DFT results

BiFe2AlO6 [R3], +2.4% shear strain between [1-100] and [0001]
functional: PBEsol+U
net magnetic moment μ: 0.00 Bohr magnetons per atom

rhombohedral ordered ZnS0.8Se0.2 [R3m, rhombohedral], -0.5% [1-100] uniaxial strain
functional: Stillinger-Weber (force field)
mean atomic volume: 20.4 Å3/atom

LaYAl2O6 [I-42m], +3% biaxial strain in the (100) plane
functional: PBEsol
calculated direct gap Eg,dir: 3.305 eV

cubic AgAu2Sn [F-43m, cubic]
functional: PET-OMAD-S (machine-learned potential)
lowest zone-centre optic mode frequency (negative when imaginary): 83.29 cm^-1

hexagonal ordered W0.5Mo0.5Te2 [P-6m2, hexagonal]
functional: optB88-vdW
electron effective mass m*: 0.90 mₑ

orthorhombic WSi2O6 [C222, orthorhombic]
functional: LDA
remark: doubtful: it includes the strain energy of another functional's geometry
formation energy from the elements: -2.51 eV per atom

Zr3Nb2C5 [I4/mmm]
functional: PET-MAD-S 1.6 (machine-learned potential)
bulk modulus K: 233 GPa

rhombohedral LiBiO3 [R-3, rhombohedral]
functional: LDA
mean atomic volume: 12.1 Å3/atom

trigonal ordered In0.25Ga0.75Te0.5Se0.5 [P3m1, trigonal], -1% equibiaxial strain in (0001)
functional: PBE+D3(BJ)
relative change in the (0001) interplanar spacing: 0.683 %

NiB [P63/mmc], on the lattice of RhB
functional: PBEsol
electronic DOS in a window of about ±0.2 eV centered on the Fermi energy: 0.643 states/eV per atom
average vF: 3.871 10⁵ m/s
largest on-site spin moment: 0.000 Bohr magnetons

monoclinic ordered Ge0.5Si2.5N4 [Pm, monoclinic], -3.6% equibiaxial strain in (001)
functional: PBE
E_strained − E_unstrained: 40.88 meV/atom
average in-plane stress (tensile positive): -17.06 GPa

tetragonal Sr2ZrSnO6 [I4/m, tetragonal]
functional: HSE06@PBE
calculated bandgap: 6.04 eV

orthorhombic ordered Cd0.25Zn0.75Se [Amm2, orthorhombic]
functional: PBE+D4
formation energy from the elements: -0.59 eV per atom

orthorhombic Cu3TaAs2I2 [Cmm2, orthorhombic], -0.75% equibiaxial strain in (010)
functional: PET-MAD-S 1.6 (machine-learned potential)
E_strained − E_unstrained: 0.604 meV/atom
average in-plane stress (tensile positive): -0.503 GPa

PbCd3Se4 [R3m]
functional: r2SCAN
formation energy from the elements: -0.66 eV per atom

trigonal ordered Ga0.5Al0.5P [P3m1, trigonal], +1.2% equibiaxial strain in (11-20)
functional: SevenNet-l3i5 (machine-learned potential)
E_strained − E_unstrained: 2.954 meV/atom
average in-plane stress (tensile positive): 1.877 GPa

monoclinic ordered Si0.5Ge0.375Sn0.125 [Pm, monoclinic], +2% equibiaxial strain in (001)
functional: PBEsol
d_max from Sn to its first coordination shell: 2.656 angstrom
relative change in the (001) interplanar spacing: -0.951 %

Mn [Im-3m]
functional: PBE
remark: not the ground state
electronic DOS in a window of about ±0.2 eV centered on the Fermi energy: 2.057 states/eV per atom
average vF: 2.616 10⁵ m/s
spin polarisation near the Fermi level: 52.02 %
elastic stiffness constant C11: 265.6 GPa
elastic stiffness constant C12: 241.8 GPa
elastic stiffness constant C44: 140.1 GPa

sudburyite (PdSb) [P63/mmc, hexagonal], under 2 GPa
functional: PBE
calculated bandgap: 0.00 eV
experimental value: PdSb (B8_1, P63/mmc) at ambient pressure: band gap = 0 eV (a metal, no gap)

Ga2TaNbN4 [P3m1], P3m1 order with 20% unlike pairs
functional: LDA
remark: doubtful: it includes the strain energy of another functional's geometry
total energy with respect to the P-6m2 configuration with 40% unlike-atom pairs: 106.9 meV/atom

orthorhombic Ti2Ta2NbVC6 [Amm2, orthorhombic]
functional: revTPSS
electronic DOS in a window of about ±0.4 eV centered on the Fermi energy: 0.383 states/eV per atom

Ag [Fm-3m]
functional: LDA
elastic stiffness constant C44: 58.19 GPa
experimental value: C44 = 46.12 GPa (300 K, adiabatic)

tetragonal CdZn2PAs [P4mm, tetragonal]
functional: LDA
electronic DOS in a window of about ±0.2 eV centered on the Fermi energy: 0.246 states/eV per atom

NbWMo2Se8 [P-6m2]
functional: LDA
calculated bandgap: 0.00 eV

BaPbHf2O6 [P4/mmm]
functional: MACE-MPA-0 (machine-learned potential)
remark: without LO-TO splitting
maximum zone-center phonon frequency (no LO-TO splitting): 757 cm^-1

Al5BAs6 [P3m1]
functional: MACE-MPA-0 (machine-learned potential)
elastic stiffness constant C44: 26.57 GPa
Hill-averaged Poisson ratio: 0.321
Vickers hardness HV from an empirical formula: 4.850 GPa
longitudinal sound velocity vl (polycrystalline): 5.717 km s⁻¹
polycrystalline transverse sound velocity: 2.934 km s⁻¹
elastic Debye temperature θD: 348.8 K

cubic MoAl2 [Fm-3m, cubic]
functional: LDA
remark: doubtful
lowest zone-centre optic mode frequency (negative when imaginary): 255.1 cm^-1

trigonal HfRu2N3 [P-3m1, trigonal]
functional: TPSS
electronic DOS in a window of about ±0.2 eV centered on the Fermi energy: 0.631 states/eV per atom

orthorhombic ordered W0.5Mo0.5 [Cmmm, orthorhombic]
functional: LDA (VWN)
electronic DOS in a window of about ±0.2 eV centered on the Fermi energy: 0.562 states/eV per atom
average vF: 7.614 10⁵ m/s

orthorhombic WMoCu5Ir [Amm2, orthorhombic]
functional: WC
electronic DOS in a window of about ±0.2 eV centered on the Fermi energy: 0.638 states/eV per atom

MnFeCo3Ni3 [P4mm]
functional: r2SCAN
net magnetic moment μ: 1.66 Bohr magnetons per atom

monoclinic Ti4CN3 [C2/m, monoclinic]
functional: PET-MAD-S 1.6 (machine-learned potential)
lowest zone-centre optic mode frequency (negative when imaginary): 204.9 cm^-1